rhombohedral ordered GaP0.8Sb0.2 (R3m) by SG4 (remark: without LO-TO splitting) => highest zone-center phonon frequency 369 cm-1
orthorhombic KLi2P (Pmmn) by PET-OMAD-S+D3(BJ) (machine-learned potential) => formation energy -0.60 eV/atom
rhombohedral BaSrPdZn (R3m), with the lattice vectors of BaSrPdAl by rev-vdW-DF2 => density of states within about 0.2 eV of the Fermi level 0.719 states/eV per atom
monoclinic Ga2Al4PNAs4 (Cm) by PET-OMAD-S (machine-learned potential) => shear modulus (Hill average) 40.73 GPa, Young's modulus (Hill average) 104.2 GPa, highest zone-centre vibration of the computed cell 603.2 cm⁻¹, energy of mixing from GaAl2NAs2 and GaAl2PAs2 in the Imm2 structure 18.14 meV/atom, Poisson's ratio (Hill average) 0.279, longitudinal speed of sound in a polycrystal 5.681 km/s
tetragonal NbIr2Pt (P4/mmm) by HISS => density of states within about 0.4 eV of the Fermi level 0.389 states/eV per atom, highest zone-centre vibration of the computed cell 210.3 cm⁻¹, energy of mixing from NbIr3 and NbPt3 in the Pm-3m structure 19.31 meV/atom
orthorhombic ordered W0.8Mo0.2 (Fmmm), [010] axis strained uniaxially by +2.4% by r2SCAN meta-GGA => lattice constant a 3.146 Å, lattice constant b 4.588 Å, lattice constant c 22.21 Å, density 17.22 g/cm³, mean distance to the nearest neighbour 2.720 Å, shortest distance from Mo to its first shell of neighbours 2.717 Å
Ba2LaTaO6 (C2/m) by AM05 => volume 16.1 Å³/atom
Ti3Zr (Cmmm) by GGA-PBEsol => volume 18.1 Å³/atom
monoclinic InGaB3As5 (Cm) by HSE06 hybrid DFT => calculated band gap 0.79 eV
Sn8GeSi (I-4) by HSE06 hybrid DFT => volume 32.1 Å³/atom
Pt3Sn2Pb (R32) by MACE-MPA-0 (machine-learned potential) => transverse speed of sound in a polycrystal 1.602 km/s, elastic Debye temperature 192.9 K
orthorhombic ordered Sc0.5Al0.5N (Pmc21) by DFT-LDA => calculated smallest direct gap 2.064 eV
FeB-type titanium monosilicide by r2SCAN meta-GGA => longest distance from Si to its first shell of neighbours 2.753 Å
La2O3 (P42/mcm) by PET-MAD-S 1.6+D3(BJ) (machine-learned potential) => volume 18.4 Å³/atom; vs experiment: La2O3 (Ia-3): volume 18.62 Å³/atom (diffraction)
orthorhombic Ba2Te2SeS3 (Fmm2) by r2SCAN meta-GGA => mean distance from S to its 2 nearest neighbours 2.667 Å
zinc-blende BP (F-43m), +3% shear strain between [001] and [110] by GGA-PBEsol (remark: without LO-TO splitting) => highest zone-center phonon frequency 825 cm-1; vs experiment: unstrained BP (zinc blende, F-43m): highest zone-centre phonon 794 cm⁻¹ (300 K, Raman scattering)
cubic Sc6SiGeC2 (Fm-3m), (001) in-plane biaxial strain of +1.6%, no out-of-plane cell relaxation by SCAN => density of states within about 0.2 eV of the Fermi level 0.471 states/eV per atom
rock salt hafnium nitride, biaxial ε_∥ = +1%, (111) plane by HSE06 hybrid DFT => density of states within about 0.2 eV of the Fermi level 0.265 states/eV per atom, mean Fermi velocity 12.26 10⁵ m/s, energy relative to the unstrained cell 3.215 meV/atom, mean in-plane stress, positive in tension 4.642 GPa
monoclinic Ti6Al3CN2 (Cm) by TASK => density of states within about 0.4 eV of the Fermi level 0.418 states/eV per atom
rhombohedral SrIrF6 (R-3) by LDA+SOC => net magnetic moment 0.05 μB/atom
LiCdP (R-3m) by GGA-PBEsol => lowest optical phonon at the zone centre (negative if imaginary) 59.98 cm⁻¹
monoclinic Cd3Sc3As3SeS2 (Cm) by r²SCAN+SOC => volume 27.4 Å³/atom
HfSc3Ta4Ga4 (I4mm) by HSE06 hybrid DFT => density of states within about 0.4 eV of the Fermi level 0.462 states/eV per atom
rhombohedral Cd6SeTe5 (R3) by DFT-LDA => formation energy -0.39 eV/atom